optB88-vdW gives a freestanding sheet of Br4MoO4W (Pm) (2L) a computed band gap of 0.69 eV. DFT (PBEsol) predicts that a δ-Ni3Ta(100) slab (film thickness 4.3 Å) has a work function of 4.81 eV. revPBE predicts that a Pd2Zn(010) slab (Pnma) (film thickness 8.4 Å) has a computed band gap of 0.00 eV. Experimentally, O2Ti (rutile, P42/mnm) has a mean surface energy of 2.2 J/m² (calorimetry). DFT (PBEsol) predicts that an O2Ti(10-11) slab (P6222) (film thickness 3.9 Å) has a surface energy γ of 0.54 J/m². r2SCAN meta-GGA gives neutral Va_{O} (site 2 of 4) in Mg5O6Zn (P-6m2) (36-atom cell, chemical potentials of the pure elements) a formation energy E_f of 7.02 eV. HSE06@PBE predicts that a S3SiZn(010) slab (Cc) (film thickness 5.6 Å) has a computed band gap of 2.77 eV. rev-vdW-DF2 gives an alpha-Pt2Si(101) slab (film thickness 16.4 Å) a density of states N(E) averaged over approximately EF ± 0.2 eV of 0.299 states/eV per atom. DFT (PBEsol) gives SSe3Zn4 (R3m) a volume of 21.5 Å^3/atom. SevenNet-0+D3(BJ) (machine-learned potential) predicts that a freestanding sheet of γ-GaSe (3L) has a cleavage energy of 0.32 J/m². DFT (PBEsol) predicts that neutral Va_{Te} in a sheet of Bi2Se2Te (35-atom supercell) has a computed largest eigenvalue gap in the neighborhood of the Fermi level of 0.433 eV and a computed E_LUMO − E_HOMO of 0.430 eV. PET-OMat-S (machine-learned potential) predicts that Pb2TeSe (P4/mmm) has a volume of 32.9 Å^3/atom. Experimentally, MoS2 (2H monolayer, P63/mmc) has an ionisation energy of 6.02 eV (monolayer, UPS). HSE06@PBE predicts that a freestanding sheet of rhombohedral MoS2 (2L) (remark: doubtful) has a VBM depth below vacuum of 5.53 eV.